Calculated properties

With DFT (LDA), we obtain for BP (space group P-6m2) a Voigt–Reuss–Hill shear modulus of 48.68 GPa, a polycrystalline Young's modulus (Hill) of 120.0 GPa, a C11 of 427.7 GPa, a C12 of 128.3 GPa and a C13 of -0.11 GPa. Experimentally, BP (F-43m) has a shear modulus of 157 GPa (polycrystal, derived from nanoindentation modulus and X-ray bulk modulus) and a Young's modulus of 324 GPa. Calculations on ordered CdS₀.₇₅Te₀.₂₅ (space group P3m1) with MACE-MPA-0 (machine-learned potential) yield a Voigt–Reuss–Hill shear modulus of 13.58 GPa, a polycrystalline Young's modulus (Hill) of 36.92 GPa, a C11 of 60.64 GPa, a C12 of 36.58 GPa, a C13 of 30.59 GPa and a C33 of 76.79 GPa.